First-principles data

Within PBE+D3(BJ), Sn2PtS5Se in P3m1 (uniaxial strain ε = -1% along [0001]) is found to have a V/N of 21.0 Å3/atom.
lanthanum dititanate pyrochlore ((110) biaxial strain, ε = +3%) was studied in r2SCAN, where its elastic strain energy equals 22.94 meV per atom and its mean in-plane stress σ∥ (positive = tensile) equals 9.415 GPa.
Sc2GeSiO7 in Cm (+1.6% biaxial strain in the (001) plane) was studied in PBEsol, where its calculated smallest direct gap equals 4.566 eV.
V3W in Fm-3m was studied in r2SCAN (remark: without LO-TO splitting), where its maximum zone-center phonon frequency (no LO-TO splitting) equals 286 cm⁻¹.
cubic rubidium cadmium chloride in Pm-3m was studied in PET-OMAD-S (machine-learned potential), where its bulk modulus B equals 35 GPa.
Within PBE+D3, α-sodium disulfide (at 2 GPa) is found to have a V/N of 20.8 Å3/atom. In the lab, NaS (R-3m) at ambient pressure shows a volume of 26.23 Å³/atom (diffraction).
Within r2SCAN, ordered SrHf0.5Ti0.5O3 in Amm2 ((100) biaxial strain, ε = +3%) is found to have a V/N of 13.7 Å3/atom.
Within PBEsol, Na6ZnSb2 in C2/m is found to have a theoretical density of 2.995 g cm⁻³, an average nearest-neighbor distance of 2.996 angstrom, a lattice parameter a of 9.171 angstrom, a cell length b of 5.309 angstrom, a c of 10.62 angstrom and a lattice parameter β (conventional cell) of 106.7 deg.
Within PBEsol, ScZnAlC2 in P-4m2 (remark: without LO-TO splitting) is found to have a maximum zone-center phonon frequency (no LO-TO splitting) of 562 cm⁻¹.
fcc aluminum was studied in LDA, where its N(E) within ~0.2 eV of EF equals 0.384 states/eV per atom, its average vF equals 14.91 10⁵ m/s, its polycrystalline shear modulus in the Voigt-Reuss-Hill approximation equals 34.40 GPa, its polycrystalline Young's modulus (Hill) equals 90.87 GPa, its elastic constant C11 equals 123.9 GPa and its elastic constant C12 equals 64.66 GPa. Experiment gives it a shear modulus of 26 GPa (typical value), a Young's modulus of 70 GPa (fcc), a C11 of 106.8 GPa (fcc, single crystal) and a C12 of 61.9 GPa.
Within MACE-MPA-0 (machine-learned potential), SnGe4Si in P3m1 ((11-20) biaxial strain, ε = -2.25%) (remark: without LO-TO splitting) is found to have a maximum zone-center phonon frequency (no LO-TO splitting) of 344 cm⁻¹.
Within r2SCAN, CrVO4-type PVO4 in Cmcm is found to have a V/N of 10.8 Å3/atom. As measured, PVO4 (Cmcm) has a volume of 10.65 Å³/atom (diffraction).
Within r2SCAN, HfWO5 in C2 ((100) biaxial strain, ε = +3.6%) is found to have a lattice parameter a of 12.67 angstrom, a cell length b of 5.059 angstrom, a c of 5.774 angstrom, a theoretical density of 8.155 g cm⁻³, an average nearest-neighbor distance of 1.902 angstrom and a shortest W nearest-neighbour distance of 1.772 angstrom.
corundum-type Mg4Ta2O9 ((11-20) biaxial strain, ε = +3%) was studied in HSE06@PBE, where its calculated Eg equals 6.16 eV.
Within SCAN, PbTaO3 in Pm-3m is found to have a V/N of 13.2 Å3/atom.
Within TPSS, ordered W0.75Mo0.25Se2 in Imm2 ((010) biaxial strain, ε = -0.75%) is found to have a hole conductivity effective mass (directional harmonic mean) of 0.903 mₑ.